First-principles data

## AlGaS$_2$Te [No. 44], (1+1) SL
r2SCAN+rVV10 results
volume: 25.2 Å³ per atom

## intermetallic V$_3$Cr$_3$Sn$_2$ [No. 148], (2+2) SL
HSE06 results
volume: 13.9 Å³ per atom

## ScGaInAlN$_4$ [No. 6], (1+1) SL
PBEsol results
volume: 12.8 Å³ per atom

## copper scandium sulfide (CuScS$_2$) [No. 122]
PBEsol results
volume: 20.3 Å³ per atom
experiment: CuScS2 (P3m1): volume = 18.40 Å³/atom (diffraction)

## nickel tin antimonide (NiSnSb$_2$) [No. 156]
r2SCAN results
volume: 28.1 Å³ per atom

## intermetallic GdYAl$_4$ [No. 216], (1+1) SL
PBEsol results
volume: 19.9 Å³ per atom

## intermetallic CdHfPd$_2$ [No. 225]
PBEsol results
volume: 16.9 Å³ per atom

## rubidium gallium sulfide (RbGaS$_2$) [No. 40]
r2SCAN results
volume: 32.0 Å³ per atom
experiment: RbGaS2 (C2/c): volume = 26.01 Å³/atom (293 K, diffraction)

## intermetallic Ag$_2$Zn$_2$InGa [No. 6]
PBEsol results
volume: 17.2 Å³ per atom

## ruthenium arsenide (Ru$_3$As$_2$) [No. 164]
r2SCAN results
volume: 15.3 Å³ per atom

## intermetallic CrNi$_3$ [No. 123]
r2SCAN results
volume: 10.5 Å³ per atom

## Nb2CoIrSi2 [P-4m2], 2 + 2 superlattice
HSE06 results
volume: 15.7 Å³ per atom